Calculated properties

We ran HSE06 on chalcopyrite ZnSiAs2 (I-42d) and found that its electron effective mass is 0.34 m_e.

We ran GGA-PBEsol on Ag3Pd5 (Imm2) and found that its volume is 15.3 Å³/atom.

When SbPOCl8 (Pnma) (at 0.5 GPa) is calculated with r2SCAN+D3(BJ), the volume is 25.1 Å³/atom. As measured, SbPOCl8 (Pnma) at ambient pressure has a volume of 26.86 Å³/atom (diffraction).

We ran HSE06+D3(BJ) on C18H14N2S4 (P2_1/c, No. 14) and found that its calculated band gap is 2.98 eV.

We ran HSE06 on Ba4Mg3Al (P4/mmm, No. 123) and found that its lowest optical phonon at the zone centre (negative if imaginary) is 41.07 cm⁻¹.

When GeCl4 (C2/c, No. 15) is calculated with PBEsol+D3(BJ), the calculated band gap is 4.25 eV.

When Ta4Ru2NiAl9 (P4mm) is calculated with HSE06, the lowest optical phonon at the zone centre (negative if imaginary) is 56.05 cm⁻¹.

When Nb4W3Mo2 (P-3m1, No. 164) is calculated with MACE-MPA-0 (machine-learned potential), the bulk modulus is 276 GPa.

We ran SCAN+rVV10 on Pt2Zn (Fd-3m, No. 227) and found that its formation energy is -0.04 eV/atom.

We ran MACE-MPA-0 (machine-learned potential) on MgHg2S3 (Cc, No. 9) and found that its volume is 25.7 Å³/atom.

We ran HSE06 on Mn2Fe5Ni (P4mm, No. 99) and found that its magnetic moment is 2.74 μB/atom.

When PbV5Ge6 (C222, No. 21) (constrained to the PbSi5Ge6 lattice) is calculated with r²SCAN, the density of states within about 0.4 eV of the Fermi level is 0.795 states/eV per atom, the spin polarisation near the Fermi level is 32.63 % and the largest spin moment on one atom is 2.373 μB.

When ZrNbCr2Ge2 (P4mm, No. 99) is calculated with r²SCAN, the magnetic moment is 0.32 μB/atom.

When KScSiSe2S2 (P2_1, No. 4) is calculated with GGA-PBEsol, the hole mass (harmonic mean over directions) is 1.215 m_e.

We ran HSE06 on Ca4Ir2Pt2AlGa (C2, No. 5) and found that its density of states within about 0.2 eV of the Fermi level is 0.358 states/eV per atom.

We ran RPA@r2SCAN on TaCoIr (P6_3/mmc, No. 194) and found that its formation energy is -0.44 eV/atom.

We ran SG4 on Ru6Al5Sn (Cmmm) and found that its volume is 13.7 Å³/atom.

We ran PET-OMAD-S (machine-learned potential) on Mg3Zn3S4Se2 (P3m1, No. 156) and found that its volume is 21.9 Å³/atom.

We ran r²SCAN on Cs2HfF6 (Fm-3m, No. 225) and found that its electron effective mass is 0.49 m_e.

When Pb2TiRuO6 (P4/mmm, No. 123) is calculated with r²SCAN, the density is 8.885 g/cm³, the mean distance to the nearest neighbour is 2.124 Å, the lattice constant a is 3.943 Å, the lattice constant c is 7.926 Å and the mean distance from the Ru site to its 6 nearest neighbours is 1.986 Å.

When Fe7InN2 (Fm-3m, No. 225) is calculated with HSE06 (remark: doubtful), the formation energy is 0.05 eV/atom.

When LuCoF5 (C2/c, No. 15) is calculated with PET-OMat-S (machine-learned potential) (remark: without LO-TO splitting), the highest zone-center phonon is 543 cm-1.

We ran r²SCAN on Sr2ZrSnO6 (C2/m, No. 12) and found that its mean distance from the Sn site to its 6 nearest neighbours is 2.059 Å.

We ran SevenNet-0 (machine-learned potential) on InAl4N2As3 (I-4m2, No. 119) (remark: doubtful: it relaxed to a cell whose proportions differ from the given one's by over 8%) and found that its volume is 17.9 Å³/atom.